Compound & Space group & lab value & Theory & Mean atomic volume [Å³ per atom] \\
\hline
Na4IrO4 & I4/m & - & r2SCAN & 13.2 \\
hexagonal NaZnP & P6$_3$/mmc & - & r2SCAN & 19.9 \\
cubic LaEuMg$_4$ & F$\bar{4}$3m & - & r2SCAN+rVV10 & 28.4 \\
Ag2HgSiTe2S2 & C2 & - & r2SCAN+rVV10 & 25.8 \\
icosahedral boron arsenide (B$_6$As) & - & - & r2SCAN & 9.2 \\
rhombohedral Sc$_3$InS$_6$ & R3 & - & r2SCAN+rVV10 & 21.2 \\
monoclinic ZnInGaO$_4$ & P2$_1$/m & - & HSE06 & 11.7 \\
Ba2AlGe2 & C2/m & - & r2SCAN & 34.0 \\
wurtzite LiBr & - & LiBr (Fm-3m): volume 20.81 Å³/atom (diffraction) & HSE06 & 25.2 \\
orthorhombic Ce$_2$Rh$_3$Bi$_5$ & Cmc2$_1$ & - & r2SCAN & 24.4 \\
orthorhombic Y$_2$GeAs & Cmcm & - & r2SCAN & 23.9 \\
monoclinic Sc$_3$Bi$_2$Te & C2/m & - & r2SCAN+rVV10 & 26.3 \\